First-principles data

ZrTi2Si2Ge (Cmmm) / PBE / lattice constant a 3.760 Å / lattice constant b 4.585 Å / lattice constant c 11.39 Å / density 5.340 g/cm³ / mean distance to the nearest neighbour 2.627 Å / shortest distance from Zr to its first shell of neighbours 2.760 Å
K5NI2 (P4/mmm) / PBE / volume 38 Å³ per atom
TaW2 (I4/mmm) / PBE / density of states within about 0.2 eV of the Fermi level 0.419 states/eV per atom / mean Fermi velocity 7.451 10⁵ m/s / Drude plasma energy (mean over directions) 6.531 eV / Drude plasma energy (in the basal plane) 6.720 eV / Drude plasma energy (along c) 6.136 eV / resistivity times mean free path, ρλ (mean over directions) 10.14 10⁻¹⁶ Ω m²
VTi3Si8 (Pmm2), in the HfTi3Si8 lattice / PBEsol / density of states within about 0.4 eV of the Fermi level 0.417 states/eV per atom
BaPtPb (P-6m2) / PBE / volume 31 Å³ per atom
reidite (ZrSiO4), (001) plane strained biaxially by +0.5% / PBE / volume 10 Å³ per atom; vs experimental value: unstrained ZrSiO4 (I41/a): volume 10.09 Å³/atom (diffraction)
Mg2Zn3O5 (R3m), -1% biaxial strain in the (10-10) plane / rigid-ion Morse (force field) / energy relative to the unstrained cell 1.217 meV/atom / mean in-plane stress, positive in tension -1.638 GPa
La2Zr2O7 pyrochlore / HSE06 / calculated band gap 5.6 eV
LiCuHf4S8 (F-43m) / SevenNet-l3i5 (machine-learned potential) / shear modulus (Hill average) 20.23 GPa / Young's modulus (Hill average) 55.79 GPa / elastic constant C11 98.24 GPa / elastic constant C12 66.05 GPa / elastic constant C44 23.57 GPa
GaSiGe2 (P1), P1 atomic arrangement with 62% mixed pairs / LDA / volume 17 Å³ per atom
Zr4Ti2NbN7 (R-3m), (0001) plane strained biaxially by +0.5% / PBE / lattice constant a 3.183 Å / lattice constant c 54.01 Å / density 6.848 g/cm³ / mean distance to the nearest neighbour 2.231 Å / shortest distance from Nb to its first shell of neighbours 2.227 Å / longest distance from Nb to its first shell of neighbours 2.227 Å
CdZnO2 (P4mm) / HSE06 / calculated band gap 0.0 eV